Calculated properties

With r2SCAN meta-GGA, we obtain for InGaNAs [No. 156] a cell volume per atom of 19.0 Å3/atom.

Calculations on WMoSe3Te [No. 12] with MACE-MPA-0+D3(BJ) (machine-learned potential) yield a cell volume per atom of 21.6 Å3/atom.

With DFT (PBEsol), we obtain for In2AlAs2Sb [No. 156] a cell volume per atom of 28.6 Å3/atom.

With PBE+D3(BJ), we obtain for MoSeTe [No. 164] a cell volume per atom of 21.9 Å3/atom.

With SevenNet-l3i5 (machine-learned potential), we obtain for In4As3N [No. 215] a cell volume per atom of 25.1 Å3/atom.

Calculations on Ge2Sb2Te5 [No. 8] with r2SCAN meta-GGA yield a cell volume per atom of 31.8 Å3/atom.

With PBE+U+D3(BJ), we obtain for zinc-blende ZnS [F-43m] a cell volume per atom of 19.6 Å3/atom. In the lab, it shows a volume of 19.09 Å³/atom (diffraction).

With bond-order (force field), we obtain for ordered CdSe0.5Te0.5 [No. 156] a cell volume per atom of 30.7 Å3/atom.

With SevenNet-0 (machine-learned potential), we obtain for HfO2 [No. 29] a cell volume per atom of 11.2 Å3/atom. As measured, HfO2 (P21/c) has a volume of 11.53 Å³/atom (diffraction).

Calculations on GeSe2 [Fdd2] with DFT (PBE) yield a cell volume per atom of 34.1 Å3/atom.

With GFN1-xTB (tight binding), we obtain for SiC [No. 6] a cell volume per atom of 11.8 Å3/atom. Measurements on SiC (R3m) find a volume of 10.33 Å³/atom (diffraction).

With SevenNet-0 (machine-learned potential), we obtain for HP3-SiS2 a cell volume per atom of 23.2 Å3/atom. Measurements on it find a volume of 21.34 Å³/atom (diffraction).